Calculations on orthorhombic CoZnSiO4 (Imma) with PBEsol yield a lattice parameter a of 5.615 Å, a lattice constant b of 5.760 Å, a lattice constant c of 8.414 Å, a theoretical density of 5.282 g/cc, a mean distance to the closest neighbouring atom of 1.851 Å and a minimum first-shell distance around Co of 1.933 Å.

With PBE, we obtain for monoclinic InGaN2 (Cm) (under uniaxial strain of -0.8% in the [100] direction) a lattice parameter a of 12.39 Å, a lattice constant b of 3.396 Å, a lattice constant c of 5.908 Å, a theoretical density of 6.404 g/cc, a mean distance to the closest neighbouring atom of 2.021 Å and a minimum first-shell distance around In of 2.129 Å.

With PBE+D3(BJ), we obtain for W3MoS4Se4 (P3m1) (-2% biaxial strain in the (0001) plane) a lattice parameter a of 3.148 Å, a lattice constant c of 25.05 Å, a theoretical density of 8.432 g/cc, a mean distance to the closest neighbouring atom of 2.448 Å, a minimum first-shell distance around S of 2.391 Å and a maximum distance from S to its first-shell neighbors of 2.407 Å.

With PBE, we obtain for rhombohedral CdInAlO4 (R3m) a lattice parameter a of 3.362 Å, a lattice constant c of 27.27 Å, a theoretical density of 5.940 g/cc, a mean distance to the closest neighbouring atom of 2.018 Å, a minimum first-shell distance around O of 1.857 Å and a maximum distance from O to its first-shell neighbors of 2.238 Å.

Calculations on orthorhombic Ca2PtZn (Amm2) (under uniaxial strain of -0.8% in the [010] direction) with PBE yield a lattice parameter a of 4.359 Å, a lattice constant b of 4.194 Å, a lattice constant c of 10.84 Å, a theoretical density of 5.707 g/cc, a mean distance to the closest neighbouring atom of 2.823 Å and a minimum first-shell distance around Zn of 2.581 Å.

With PBEsol, we obtain for tetragonal ScMn2AlC (P4/mmm) (FM state) a lattice parameter a of 3.831 Å, a lattice constant c of 4.307 Å, a theoretical density of 5.093 g/cc and a mean distance to the closest neighbouring atom of 2.122 Å.

With rev-vdW-DF2, we obtain for trigonal MnSnN2 (P3m1) (biaxially strained by -0.75% in the (0001) plane) a lattice parameter a of 3.126 Å, a lattice constant c of 6.865 Å, a theoretical density of 5.764 g/cc, a mean distance to the closest neighbouring atom of 1.924 Å, a minimum first-shell distance around N of 1.818 Å and a maximum distance from N to its first-shell neighbors of 1.862 Å.

Calculations on orthorhombic Sc6GaN7 (Immm) with PBEsol yield a lattice parameter a of 3.142 Å, a lattice constant b of 4.466 Å, a lattice constant c of 21.89 Å, a theoretical density of 4.730 g/cc, a mean distance to the closest neighbouring atom of 2.208 Å and a minimum first-shell distance around Ga of 2.173 Å.

In the lab, unstrained ZnS (4H, P63mc) shows a = 3.82, c = 12.48 Å. In the lab, unstrained ZnS (α (hexagonal), P63mc) shows a density of 4.09 g/cm³ (theoretical density). Calculations on 4H-ZnS (P63mc) (biaxially strained by -3% in the (0001) plane) with PBE yield a lattice parameter a of 3.733 Å, a lattice constant c of 12.82 Å, a theoretical density of 4.183 g/cc, a mean distance to the closest neighbouring atom of 2.320 Å, a minimum first-shell distance around Zn of 2.320 Å and a maximum distance from Zn to its first-shell neighbors of 2.348 Å.

Calculations on monoclinic ZrGePbO6 (P2) with PBEsol yield a lattice parameter a of 5.831 Å, a lattice constant b of 6.510 Å, a lattice constant c of 5.965 Å, a theoretical density of 3.882 g/cc, a mean distance to the closest neighbouring atom of 1.843 Å and an interaxial angle β in the conventional cell of 118.1 degrees.

Calculations on monoclinic Li4GeSiS6 (Cm) with PBE yield a lattice parameter a of 6.816 Å, a lattice constant b of 11.74 Å, a lattice constant c of 6.105 Å, a theoretical density of 2.181 g/cc, a mean distance to the closest neighbouring atom of 2.244 Å and an interaxial angle β in the conventional cell of 90.35 degrees.

With PBE, we obtain for orthorhombic Sr2HfTiO6 (Amm2) (under uniaxial strain of -3% in the [010] direction) a lattice parameter a of 8.055 Å, a lattice constant b of 5.592 Å, a lattice constant c of 5.870 Å, a theoretical density of 6.249 g/cc, a mean distance to the closest neighbouring atom of 2.088 Å and a minimum first-shell distance around O of 1.855 Å.

With PBEsol, we obtain for rhombohedral KLiTaNbO6 (R3) a lattice parameter a of 5.528 Å, a lattice constant c of 13.90 Å, a theoretical density of 5.631 g/cc and a mean distance to the closest neighbouring atom of 2.004 Å.

Experiment gives unstrained TiAs (B_i, P63/mmc) a = 3.64, c = 12.05 Å. Calculations on hexagonal TiAs (P63/mmc) (under uniaxial strain of -1.5% in the [1-100] direction) with PBE yield a lattice parameter a of 3.616 Å, a lattice constant c of 12.16 Å, a theoretical density of 5.868 g/cc, a mean distance to the closest neighbouring atom of 2.558 Å, a minimum first-shell distance around Ti of 2.531 Å and a maximum distance from Ti to its first-shell neighbors of 2.649 Å.

With r²SCAN, we obtain for monoclinic Ge2SeTe (Cm) (biaxially strained by +1% in the (010) plane) a lattice parameter a of 7.733 Å, a lattice constant b of 4.045 Å, a lattice constant c of 7.059 Å, a theoretical density of 5.569 g/cc, a mean distance to the closest neighbouring atom of 2.671 Å and a minimum first-shell distance around Se of 2.621 Å.

Calculations on trigonal Sc2AlN3 (P-3m1) with PBEsol yield a lattice parameter a of 3.075 Å, a lattice constant c of 7.475 Å, a theoretical density of 4.310 g/cc and a mean distance to the closest neighbouring atom of 2.153 Å.

With PBE+D3(BJ), we obtain for trigonal ScGaS3 (P3m1) (at 0.5 gigapascals) a lattice parameter a of 3.679 Å, a lattice constant c of 8.824 Å, a theoretical density of 3.384 g/cc, a mean distance to the closest neighbouring atom of 2.348 Å, a maximum distance from S to its first-shell neighbors of 2.481 Å and a change in cell volume of -1.155 %.

With PBEsol, we obtain for orthorhombic GeZrO4 (Cmmm) a lattice parameter a of 6.537 Å, a lattice constant b of 6.678 Å, a lattice constant c of 3.060 Å, a theoretical density of 5.664 g/cc, a mean distance to the closest neighbouring atom of 1.942 Å and a minimum first-shell distance around Ge of 1.891 Å.

Calculations on Ca2CdGe (Fmmm) (-1% uniaxial strain along [001]) with PBE yield a lattice parameter a of 8.005 Å, a lattice constant b of 10.16 Å, a lattice constant c of 10.09 Å, a theoretical density of 4.292 g/cc, a mean distance to the closest neighbouring atom of 3.170 Å and a minimum first-shell distance around Ge of 3.139 Å.

When unstrained BN (P63/mmc) is measured, a = 2.504, c = 6.66 Å. When unstrained BN (graphite-like, P63/mmc) is measured, the density is 2.25 g/cm³ (crystal specific gravity). With rev-vdW-DF2, we obtain for h-BN (biaxially strained by +1.2% in the (0001) plane) a lattice parameter a of 2.540 Å, a lattice constant c of 6.561 Å, a theoretical density of 2.248 g/cc, a mean distance to the closest neighbouring atom of 1.467 Å, a minimum first-shell distance around N of 1.467 Å and a maximum distance from N to its first-shell neighbors of 1.467 Å.

With PBE, we obtain for GeSi2O6 (C222) (+0.75% biaxial strain in the (001) plane) a lattice parameter a of 5.201 Å, a lattice constant b of 9.164 Å, a lattice constant c of 5.640 Å, a theoretical density of 2.777 g/cc, a mean distance to the closest neighbouring atom of 1.638 Å and a minimum first-shell distance around Ge of 1.746 Å.

With PBEsol, we obtain for tetragonal NbRuCoAl (P4mm) a lattice parameter a of 3.060 Å, a lattice constant c of 5.809 Å, a theoretical density of 8.545 g/cc, a mean distance to the closest neighbouring atom of 2.583 Å, a minimum first-shell distance around Ru of 2.608 Å and a maximum distance from Ru to its first-shell neighbors of 3.060 Å.

With PBE+U, we obtain for hexagonal CsCrTe2O6 (P63mc) a lattice parameter a of 5.769 Å and a lattice constant c of 13.23 Å.

With PBEsol, we obtain for orthorhombic NiVAs2 (Pmn21) (under uniaxial strain of -1.6% in the [100] direction) a lattice parameter a of 3.314 Å, a lattice constant b of 5.566 Å, a lattice constant c of 6.178 Å, a theoretical density of 7.563 g/cc, a mean distance to the closest neighbouring atom of 2.392 Å and a minimum first-shell distance around Ni of 2.393 Å.